crystal & symmetry & case & experiment & method & remark & result \\
\hline
Ba2TiSnO6 & Fm-3m & Bi substituting for Sn, 1 in 4 & - & GGA-PBEsol & - & calculated widest gap near the Fermi level 0.695 eV; calculated gap between filled and empty levels 0.000 eV \\
AgBaGeLiSe4 & I-4 & substitutional gallium on the germanium site, 1 in 4 & - & GGA-PBE & - & calculated widest gap near the Fermi level 0.936 eV; calculated gap between filled and empty levels 0.000 eV \\
rutile GeO2 & P42/mnm & - & optical gap = 5.35 eV (rutile, direct-allowed transition) & RPBE & - & calculated widest gap near the Fermi level 1.499 eV; calculated gap between filled and empty levels 1.499 eV \\
tetragonal O3W & P4/ncc & - & O3W (P21/c): band gap = 2.6 eV (bulk) & r²SCAN & - & calculated widest gap near the Fermi level 1.296 eV; calculated gap between filled and empty levels 1.296 eV \\
HgSe2Zn & R3m & substitutional antimony on the mercury site, 1 in 7 & - & GGA-PBE & - & calculated widest gap near the Fermi level 0.457 eV; calculated gap between filled and empty levels 0.000 eV \\
SnSb2S2Te2 & - & neutral Sb vacancy (next to 3 S and 3 Te) in a sheet, under -0.5% of biaxial strain in its plane, 28-atom cell & - & GGA-PBEsol & doubtful: the moment doesn't fit the electron count, so bands are partly filled on this k-mesh & calculated widest gap near the Fermi level 0.237 eV; calculated gap between filled and empty levels 0.000 eV \\
F2HIn & P4/mmm & substitutional zirconium on the indium site, 1 in 8 & - & GGA-PBEsol & - & calculated widest gap near the Fermi level 1.445 eV; calculated gap between filled and empty levels 0.000 eV \\
InBF4 & Pnma & neutral F vacancy (site 2 of 3), 24-atom cell & - & GGA-PBE & - & calculated widest gap near the Fermi level 2.563 eV; calculated gap between filled and empty levels 0.778 eV \\
NaTlSb2Te4 & P-1 & - & - & GGA-PBE & - & calculated widest gap near the Fermi level 0.510 eV; calculated gap between filled and empty levels 0.510 eV \\
WSeS & C2/m & Sb substituting for Se (site 1 of 2), 1 in 8 & WSeS (P3m1): optical gap = 1.84 eV (film, 1 layer, photoluminescence band centre) & PBE+D3(BJ) & - & calculated widest gap near the Fermi level 0.780 eV; calculated gap between filled and empty levels 0.000 eV \\
Li2BiNbO6 & R-3 & Zr substituting for Nb, 1 in 4 & - & GGA-PBEsol & doubtful: the moment doesn't fit the electron count, so bands are partly filled on this k-mesh & calculated widest gap near the Fermi level 1.172 eV; calculated gap between filled and empty levels 0.000 eV \\
MoS2Se2W & P3m1 & - & MoS2Se2W (alloy, P63/mmc): optical gap = 1.74 eV (nanostructure, UV-Vis absorbance) & PBE+D3(BJ) & - & calculated widest gap near the Fermi level 0.733 eV; calculated gap between filled and empty levels 0.733 eV \\
BrClLiNa & R3m & neutral bromine monovacancy, 28-atom cell & - & SCAN & - & calculated widest gap near the Fermi level 3.866 eV; calculated gap between filled and empty levels 0.598 eV \\
tetragonal BaTiO3 & P4mm & neutral Ti-on-Ba antisite, 40-atom cell & BaTiO3 (P4mm): band gap = 3.3 eV (n-type) & GGA-PBE & doubtful: the moment doesn't fit the electron count, so bands are partly filled on this k-mesh & calculated widest gap near the Fermi level 2.385 eV; calculated gap between filled and empty levels 0.000 eV \\
F9LuSc2 & Cmmm & neutral fluorine monovacancy (site 3 of 4), 24-atom cell & - & HSE & - & calculated widest gap near the Fermi level 6.728 eV; calculated gap between filled and empty levels 1.428 eV; net spin moment of the cell 1 μB; largest spin moment on one atom 0.196 μB \\
Al3As5Ga2 & P1 & - & - & PBE+D3(BJ) & - & calculated widest gap near the Fermi level 0.977 eV; calculated gap between filled and empty levels 0.977 eV \\
SnSiO4 & Cmmm & neutral Si vacancy, under +2% of biaxial strain in the (001) plane ({001} on the underlying tetragonal axes), 24-atom cell & - & HSE & - & calculated widest gap near the Fermi level 1.757 eV; net spin moment of the cell 4 μB; largest spin moment on one atom 0.677 μB \\
GeN4Si2 & Pm & neutral nitrogen monovacancy (site 2 of 8), 28-atom cell & - & GFN1-xTB (tight binding) & doubtful & calculated widest gap near the Fermi level 0.996 eV \\
In2SSe & R3m & - & - & HSE06@PBE & - & calculated widest gap near the Fermi level 1.124 eV; calculated gap between filled and empty levels 1.124 eV \\
HfO8TiZr2 & I-4 & substitutional iron on the titanium site, 1 in 4 & - & r²SCAN & - & calculated widest gap near the Fermi level 1.407 eV; calculated gap between filled and empty levels 1.407 eV \\
LiF & I4/mmm & Hg substituting for Li, under +0.5% of biaxial strain in the (001) plane, 1 in 16 & undoped LiF (Fm-3m): band gap = 13.7 eV (single crystal, direct) & GGA-PBE & - & calculated widest gap near the Fermi level 4.200 eV; calculated gap between filled and empty levels 0.235 eV \\
GeO8SiSn2 & Cmm2 & - & - & r²SCAN & - & calculated widest gap near the Fermi level 2.426 eV; calculated gap between filled and empty levels 2.426 eV \\
SnSSe & Cm & - & SnSSe (alloy, P-3m1): band gap = 1.59 eV (nanostructure, diffuse reflectance) & GGA-PBE & - & calculated widest gap near the Fermi level 0.528 eV; calculated gap between filled and empty levels 0.528 eV \\
Al2Ga3InN6 & P3m1 & neutral gallium monovacancy (site 1 of 3), 36-atom cell & - & PW91 & doubtful: the moment doesn't fit the electron count, so bands are partly filled on this k-mesh & calculated widest gap near the Fermi level 0.672 eV; calculated gap between filled and empty levels 0.000 eV \\